Calculated properties

| Compound | Space group | Case | Theory | Remark | Result | lab value |
|---|---|---|---|---|---|---|
| rhombohedral Lu6MoO12 | R-3, #148 | - | r²SCAN | - | a 9.616 Å; lattice constant c 9.137 Å; ρ 9.108 g/cm3; avg. NN distance r_NN 2.068 Å; shortest bond length from Mo to its first coordination sphere 1.935 Å; distance from Mo to its farthest first-shell neighbor 1.935 Å | a = 9.594, c = 9.127 Å (powder X-ray diffraction) |
| Co2O | Pnnm, #58 | in the Co2N lattice | HSE12 | - | largest on-site spin moment 2.050 μ_B | - |
| S | Pm-3m | at 1.5 GPa | PBEsol | - | Poisson's ratio (Hill) 0.415; isotropic aggregate V_P 6.254 km s⁻¹; polycrystalline transverse sound velocity 2.385 km s⁻¹; θ_D^el 318.6 K | S (amorphous, glassy) at ambient pressure: Poisson's ratio 0.379 (273 K); S (orthorhombic, Fddd) at ambient pressure: Debye temperature 165 K (0 to 10 K, calorimetric) |
| Nb11W | Immm, #71 | at p = 5 GPa | r²SCAN | - | mean atomic volume 17.4 Å³/atom | - |
| Au2CuSnTe4 | I-42m, #121 | - | vdW-DF2 | doubtful: it includes the strain energy of another functional's geometry | heat of formation 0.12 eV per atom | - |
| TiPt2Se3Te3 | P31m, #157 | (0001) biaxial strain, ε = +1.2% | r2SCAN+D3(BJ) | - | mean atomic volume 24.7 Å³/atom | - |
| KAuCl4 (potassium chloroaurate) | P2_1/c, #14 | uniaxially strained by +0.8% along [010] | PET-OMAD-S (machine-learned potential) | - | mean atomic volume 28.1 Å³/atom | unstrained KAuCl4 (P21/c): volume 27.61 Å³/atom (diffraction) |
| C8H9NSe | P-1, #2 | (001) biaxial strain, ε = -0.75% | r2SCAN+D3(BJ) | - | electron effective mass m* 1.66 mₑ | - |
| Xe (xenon) | P6_3/mmc, #194 | at p = 6 GPa | PET-OMAD-S+D3(BJ) (machine-learned potential) | - | mean atomic volume 35.7 Å³/atom | - |
| MnAlSn | P4/nmm, #129 | spin-parallel state | LDA | - | mean atomic volume 16.4 Å³/atom | - |
| Sr4Cu4TeSSe4 | P-1, #2 | - | r²SCAN | - | theoretical bandgap energy 1.31 eV | - |
| TaNbO5 | Cm | +3% shear strain between [001] and [010] | r²SCAN | doubtful: it relaxed to a cell whose proportions differ from the given one's by over 8% | theoretical lowest direct bandgap 3.384 eV | - |
| Cd2Mg3S3Se2 | Imm2, #44 | - | r²SCAN | - | mean atomic volume 25.0 Å³/atom | - |
| C10H8Br2Fe | P21 | - | HSE06+D3(BJ) | - | theoretical lowest direct bandgap 4.870 eV | - |
| Fr2TeCl6 | Fm-3m | - | PET-MAD-S 1.6 (machine-learned potential) | - | lowest zone-center optical phonon frequency (negative if imaginary) -35.25 1/cm | - |
| Zr8Ru3Pd | P4/mmm, #123 | - | PBEsol | without LO-TO splitting | ω_max(Γ) 239 1/cm | - |
| CsSnBiBr6 | P312 | - | r²SCAN | - | elastic modulus C11 17.01 GPa; elastic modulus C12 14.21 GPa; elastic modulus C13 8.05 GPa; elastic modulus C33 8.07 GPa; elastic modulus C44 4.79 GPa | - |
| C24H15F6O8BiS8 | P-1, #2 | - | rVV10 | - | bulk elastic modulus 25 GPa | - |
| Mg2AgO6I | R3, #146 | R3-ordered, unlike-pair fraction 100% | vdW-DF-cx | - | theoretical bandgap energy 0.68 eV | - |
| CoSCl | C2/m, #12 | - | LDA | - | theoretical bandgap energy 0.41 eV | - |
| TaFeNi2 | P4/mmm, #123 | - | PBEsol | - | net magnetization 0.20 Bohr magnetons per atom | - |
| alpha-krypton(II) fluoride | - | at p = 1 GPa | rVV10 | - | mean atomic volume 17.3 Å³/atom | - |
| BaPtGe2 | R-3m, #166 | - | rSCAN | doubtful: it includes the strain energy of another functional's geometry | heat of formation -0.74 eV per atom | - |
| RuCo2AlC | P4/mmm, #123 | - | r²SCAN | - | net magnetization 0.30 Bohr magnetons per atom | - |
| Mg4La4Li3CdIn4 | P-43m, #215 | - | PBEsol | - | Poisson's ratio (Hill) 0.273; isotropic aggregate V_P 3.887 km s⁻¹; polycrystalline transverse sound velocity 2.171 km s⁻¹; θ_D^el 247.2 K | - |
| Nb8Re | I4/mmm, #139 | at p = 16 GPa | r²SCAN | - | mean atomic volume 16.3 Å³/atom | - |
| TlRbLi2TeSe | Pm, #6 | - | PBEsol | - | electron effective mass m* 0.46 mₑ | - |
| AgSb2PSe2 | I-4m2, #119 | in the AgIn2PSe2 lattice | vdW-DF-cx | - | N(E) within ~0.2 eV of E_F 0.409 states/eV per atom | - |
| K2PdS2 | Pbam, #55 | - | PET-OMAD-S (machine-learned potential) | - | heat of formation -0.92 eV per atom | - |
| PbHg2MgTe4 | R3m, #160 | - | r²SCAN | - | heat of formation -0.41 eV per atom | - |
| Sr2Ti2As2OF2 | I4/mmm, #139 | in the Sr2Ti2Sb2OF2 lattice | TPSS | - | theoretical bandgap energy 0.00 eV | - |
| Ti5ZnGe2 | I4/mmm, #139 | - | SevenNet-0 (machine-learned potential) | - | heat of formation -0.42 eV per atom | - |